DFT results

Compound	Space group	Case	Method	Calculated electronic band gap [eV]	expt.
BaInSe2Cl	Pmc21	-	r2SCAN+rVV10	1.90	-
Ac2S3	P-3m1	-	DFT-HSE06	3.35	-
BaSrBe4As4	Cmmm	-	DFT-r2SCAN	0.71	-
Ba2ZnP2	Ibam	-	DD-RSH-CAM with spin-orbit coupling	1.36	-
La2MnH7	R-3m	-	DFT-r2SCAN	1.57	-
otavite (CdCO3)	R-3c	-	an optimally tuned hybrid with spin-orbit coupling	6.23	-
BeAl2O4	R-3m	-	DFT-HSE06	8.55	BeAl2O4 (Pnma): band gap = 9.0 eV (single crystal, 300 K, estimate from VUV reflection and luminescence excitation spectra)
GeP2	Pnma	start: r²SCAN	GW (G₀W₀@r2SCAN)	2.12	-
SrCrO2	P4/mmm	-	DFT-HSE06	1.97	-
NaAlF4	Cmcm	-	DFT-HSE06	9.19	-
Cs2LuInCl6	R-3	-	DFT-HSE06	4.17	-
KAg(OH)2	C2/m	-	DFT-HSE06	3.48	-
Na4LiAu3O4	Fmm2	-	DD-r2SCANH with spin-orbit coupling	3.65	-
BaAgSi	P-6m2	-	r2SCAN+rVV10	0.00	-
Sr6Sn2Ge	P-62m	-	DFT-HSE06	0.00	-
Bi8B27O36F9	P1	no spin	r2SCAN+rVV10	0.25	-
K2BaPtSe5	P2_1/m	-	r2SCAN+rVV10	1.23	-
scheelite LiLuF4	-	-	DFT-HSE06	9.97	band gap = 11.0 eV (scheelite)
tetragonal SrHfO3	I4/mcm	-	GW (G₀W₀@r2SCAN)	6.37	SrHfO3 (cubic perovskite, Pm-3m): band gap = 6.1 eV
Mn3FeGeAs	P4mm	-	DFT-r2SCAN	0.00	-
RbScTa2O7	I-4m2	-	DFT-HSE06	3.59	-
Ag2ZnZr2F14	C2/m	-	DD-r2SCANH with spin-orbit coupling	1.91	-
Cs2BiCuCl6	R-3m	-	r2SCAN+rVV10	1.48	-
Lu2Se3	C2/m	-	r2SCAN+rVV10	0.93	-